NiFe (space group C2/m, monoclinic) by PBEsol → net spin moment 1.6 Bohr magnetons per atom; vs experiment: Fe0.5Ni0.5 (alloy, Fm-3m): saturation moment per atom 1.69 μB (experimental value quoted from Swartzendruber et al.)
FeCoPt (space group I4mm, tetragonal) by revTPSS → net spin moment 1.7 Bohr magnetons per atom
VSnS4 (space group P2/m, monoclinic), uniaxially strained by -0.8% along [001] by PBE+D3(BJ) → net spin moment 0.1 Bohr magnetons per atom
CaFeO2 (space group P4/mmm, tetragonal), in the unit cell of CaCuO2 by WC → net spin moment 0.8 Bohr magnetons per atom
CuZnO2 (space group Cm, monoclinic) by PBE (remark: doubtful) → net spin moment 0.1 Bohr magnetons per atom
ScLaBiFeO6 (space group R3), +2.4% biaxial strain in the (0001) plane by PBE → net spin moment 0.5 Bohr magnetons per atom
Sr2TiMnSe6 (space group Fm-3m, cubic) by LDA → net spin moment 0.3 Bohr magnetons per atom
YFe3GaBi (space group P-6m2, hexagonal) by r2SCAN (remark: not the ground state) → net spin moment 1.1 Bohr magnetons per atom
FeCoNi2 (space group Cm, monoclinic), +2% (001) biaxial strain by PBE → net spin moment 1.4 Bohr magnetons per atom
Co (space group Fm-3m, cubic) by PBE → net spin moment 1.7 Bohr magnetons per atom; vs experiment: saturation moment per atom 1.751 μB (fcc, extrapolated from measurements above the hcp-fcc transformation)
MnPS3 (space group C2/m, monoclinic), +0.5% (001) biaxial strain by rev-vdW-DF2 → net spin moment 0.0 Bohr magnetons per atom
Eu3Rh9Pb3Ge2 (space group P-62m, hexagonal) by PBE+U → net spin moment 1.2 Bohr magnetons per atom
Cs2TlNiF6 (space group Fm-3m, cubic) by PBEsol → net spin moment 0.1 Bohr magnetons per atom
TiBr3, two-dimensional (2D) nanosheet, +1.5% uniaxial strain along the shortest lattice vector by PBE → net spin moment 0.2 Bohr magnetons per atom
SrNiCO4 (space group Ccc2, orthorhombic) by PBE+U → net spin moment 0.0 Bohr magnetons per atom
Ru3Co6Ag5 (space group P3m1) by PBEsol (remark: doubtful) → net spin moment 0.6 Bohr magnetons per atom
Co2AgTi (space group P-6m2, hexagonal) by PBE (remark: doubtful) → net spin moment 0.3 Bohr magnetons per atom
Ba3SrMn4O12 (space group P-3m1) by PBE (remark: not the ground state) → net spin moment 0.6 Bohr magnetons per atom
VO2 (space group Pnma, orthorhombic), +3.6% shear, axes [100] and [001] by PBEsol → net spin moment 0.3 Bohr magnetons per atom
YAgCoF6 (space group P321, trigonal) by r2SCAN → net spin moment 0.3 Bohr magnetons per atom
rhombohedral BiFeO3, pressurized to 3 GPa by r2SCAN → net spin moment 0.0 Bohr magnetons per atom; vs experiment: BiFeO3 (perovskite): saturation moment per atom 0.01 μB (in a saturating field, 5 K, weak ferromagnetism of canted antiferromagnet, epitaxial film, SQUID magnetometry)
MnFeCo3Ni3 (space group Pmmm) by AM05 → net spin moment 1.1 Bohr magnetons per atom
HgNi3OF6 (space group Cmc21, orthorhombic) by r2SCAN → net spin moment 0.0 Bohr magnetons per atom
FeIr2Sn3 (space group Cmmm) by PBE → net spin moment 0.4 Bohr magnetons per atom
YMn3Nb3Ge6 (space group P6mm, hexagonal), -0.8% (0001) biaxial strain by optB86b-vdW → net spin moment 0.4 Bohr magnetons per atom
MnFePtNi (space group P4mm) by LDA (remark: not the ground state) → net spin moment 1.0 Bohr magnetons per atom
Sr2MnFeO6 (space group P4/mmm) by PBE+D2 → net spin moment 0.7 Bohr magnetons per atom
PbFe2ZrO6 (space group R3, rhombohedral) by PBEsol → net spin moment 0.0 Bohr magnetons per atom
MgCoO2 (space group Pmc21, orthorhombic) by PBEsol → net spin moment 0.0 Bohr magnetons per atom
Cu2ZnSiO4 (space group P-3m1, trigonal) by PBEsol → net spin moment 0.0 Bohr magnetons per atom
FePS3 (space group C2/m) by HSE06 (remark: not the ground state) → net spin moment 0.0 Bohr magnetons per atom
Ag2NiPtO4 (space group Pc, monoclinic) by PBE+U → net spin moment 0.0 Bohr magnetons per atom